When CoNi2O4 spinel in Fd-3m is calculated with GGA-PBEsol (remark: doubtful), the computed band gap is 0.00 eV.
In experiments on unstrained C4H4GaI3N2 (P-1), the volume is 19.56 Å³/atom (123 K, diffraction). We ran r2SCAN+D3(BJ) on C4H4GaI3N2 in P-1 (+1.6% isotropic strain within the (001) plane) and found that its volume is 19.9 Å³/atom.
We ran HSE on Au1 Ge1 Sb1 in F-43m (+3% strain along the [110] axis, no transverse cell relaxation) and found that its computed band gap is 0.00 eV.
When Ag4 Au4 Ge1 in I4/mmm is calculated with OFR2 (remark: doubtful: it includes the strain energy of another functional's geometry), the energy of formation is 0.01 eV/atom.